Calculated properties

When tetragonal NaAlSi [#129] ((001) in-plane biaxial strain of +2%) is calculated with PBE+D3(BJ), the D(E) averaged from about 0.2 eV below to about 0.2 eV above EF is 0.137 states/eV per atom, the energy relative to the unstrained structure is 5.368 meV per atom and the average of the two in-plane principal stresses (tension taken as positive) is 2.112 GPa.

When cubic NbTaMo2 [#225] is calculated with PBE, the D(E) averaged from about 0.2 eV below to about 0.2 eV above EF is 0.623 states/eV per atom.

When HfWMoC2 [R3m] is calculated with optB88-vdW, the D(E) averaged from about 0.2 eV below to about 0.2 eV above EF is 0.680 states/eV per atom.

When rock-salt silicon carbide [#225] is calculated with PBEsol, the D(E) averaged from about 0.2 eV below to about 0.2 eV above EF is 0.136 states/eV per atom and the energy relative to zinc blende is 654.6 meV per atom.

We ran r2SCAN on tetragonal TiAl2Ru3 [#123] and found that its D(E) averaged from about 0.2 eV below to about 0.2 eV above EF is 0.637 states/eV per atom.

Experimentally, Mo (Im-3m) has a plasma energy of 7.2 eV (295 K, Drude fit). Experimentally, Mo (Im-3m) has a product of resistivity and mean free path of 7.7 10⁻¹⁶ Ω m² (film, 295 K, by Fuchs' model, Fuchs-Sondheimer fit of resistivity against thickness). When bcc molybdenum is calculated with r2SCAN, the D(E) averaged from about 0.2 eV below to about 0.2 eV above EF is 0.565 states/eV per atom, the average Fermi velocity is 8.282 10⁵ m/s, the Drude ħω_p (rms average over x, y and z) is 8.629 eV and the ρ × λ (directional average) is 6.299 10⁻¹⁶ Ω m².

When trigonal NbTiCN [#156] is calculated with revPBE, the D(E) averaged from about 0.2 eV below to about 0.2 eV above EF is 0.458 states/eV per atom and the average Fermi velocity is 3.191 10⁵ m/s.

When cubic Ti3AlB [#221] (same cell size and shape as Ti3AlC) is calculated with r2SCAN, the D(E) averaged from about 0.2 eV below to about 0.2 eV above EF is 0.512 states/eV per atom, the Drude ħω_p (rms average over x, y and z) is 3.572 eV and the ρ × λ (directional average) is 14.24 10⁻¹⁶ Ω m².

When trigonal CuRu3Al2 [#164] is calculated with optB88-vdW, the D(E) averaged from about 0.2 eV below to about 0.2 eV above EF is 1.142 states/eV per atom.

When orthorhombic Ta3VC4 [#65] is calculated with PBE, the D(E) averaged from about 0.2 eV below to about 0.2 eV above EF is 0.381 states/eV per atom.

We ran r2SCAN on B2 MgAg [#221] (pressurized to 15 GPa) and found that its D(E) averaged from about 0.2 eV below to about 0.2 eV above EF is 0.248 states/eV per atom, its average Fermi velocity is 13.71 10⁵ m/s, its Drude ħω_p (rms average over x, y and z) is 9.075 eV and its ρ × λ (directional average) is 8.582 10⁻¹⁶ Ω m².

When alpha-tin [#227] is calculated with PW91, the D(E) averaged from about 0.2 eV below to about 0.2 eV above EF is 0.065 states/eV per atom.

When Rb (Im-3m) is measured, the plasma energy is 3.65 eV (from optical plasma edge, core polarisation neglected). When body-centered cubic rubidium is calculated with optB88-vdW, the D(E) averaged from about 0.2 eV below to about 0.2 eV above EF is 0.792 states/eV per atom, the average Fermi velocity is 7.676 10⁵ m/s, the Drude ħω_p (rms average over x, y and z) is 4.278 eV and the ρ × λ (directional average) is 21.64 10⁻¹⁶ Ω m².

We ran PBEsol on δ-titanium hydride [#225] ((001) in-plane biaxial strain of -3%) and found that its D(E) averaged from about 0.2 eV below to about 0.2 eV above EF is 0.376 states/eV per atom, its average Fermi velocity is 2.496 10⁵ m/s, its Drude ħω_p (rms average over x, y and z) is 3.103 eV, its ωp (basal plane) is 3.228 eV, its c-axis unscreened plasma energy is 2.837 eV and its ρ × λ (directional average) is 15.39 10⁻¹⁶ Ω m².

When Cu3Au-type HfRh3 (biaxially strained by -3.6% in the (001) plane, cell otherwise fixed) is calculated with r2SCAN, the D(E) averaged from about 0.2 eV below to about 0.2 eV above EF is 0.735 states/eV per atom, the average Fermi velocity is 5.008 10⁵ m/s, the Drude ħω_p (rms average over x, y and z) is 6.546 eV, the ωp (basal plane) is 6.620 eV, the c-axis unscreened plasma energy is 6.395 eV and the ρ × λ (directional average) is 7.023 10⁻¹⁶ Ω m².

We ran AM05+SOC on B2 MgLa [Pm-3m] (+1% uniaxial strain along [001]) and found that its D(E) averaged from about 0.2 eV below to about 0.2 eV above EF is 0.999 states/eV per atom and its average Fermi velocity is 3.644 10⁵ m/s.

We ran PBE on tetragonal Hf2ZrTiN4 [#99] and found that its D(E) averaged from about 0.2 eV below to about 0.2 eV above EF is 0.366 states/eV per atom.

We ran PBE on cubic Laves phase ZrV2 and found that its D(E) averaged from about 0.2 eV below to about 0.2 eV above EF is 2.082 states/eV per atom.

We ran LDA (VWN) on CsCl-type YRh and found that its D(E) averaged from about 0.2 eV below to about 0.2 eV above EF is 0.533 states/eV per atom, its average Fermi velocity is 4.842 10⁵ m/s and its ρ × λ (directional average) is 14.84 10⁻¹⁶ Ω m².

Experiment gives Ir (Fm-3m) a product of resistivity and mean free path of 3.8 10⁻¹⁶ Ω m² (film, 295 K, by Fuchs' model, Fuchs-Sondheimer fit of resistivity against thickness). When fcc Ir [Fm-3m] is calculated with PBE, the D(E) averaged from about 0.2 eV below to about 0.2 eV above EF is 0.890 states/eV per atom, the average Fermi velocity is 8.091 10⁵ m/s, the Drude ħω_p (rms average over x, y and z) is 10.70 eV and the ρ × λ (directional average) is 3.705 10⁻¹⁶ Ω m².

We ran r2SCAN on AuCu3-type LuPt3 and found that its D(E) averaged from about 0.2 eV below to about 0.2 eV above EF is 0.695 states/eV per atom, its Drude ħω_p (rms average over x, y and z) is 5.049 eV and its ρ × λ (directional average) is 9.990 10⁻¹⁶ Ω m².

We ran PBEsol on trigonal InAuPdCu [#156] and found that its D(E) averaged from about 0.2 eV below to about 0.2 eV above EF is 0.328 states/eV per atom, its average Fermi velocity is 8.144 10⁵ m/s, its Drude ħω_p (rms average over x, y and z) is 6.341 eV, its ωp (basal plane) is 6.529 eV, its c-axis unscreened plasma energy is 5.946 eV and its ρ × λ (directional average) is 11.26 10⁻¹⁶ Ω m².

When tetragonal TiNbTaAl5 [#123] is calculated with revPBE+SOC (remark: doubtful), the D(E) averaged from about 0.2 eV below to about 0.2 eV above EF is 0.357 states/eV per atom.

When tetragonal Ti2TaRu3 [#123] is calculated with PBEsol (remark: doubtful), the D(E) averaged from about 0.2 eV below to about 0.2 eV above EF is 0.539 states/eV per atom.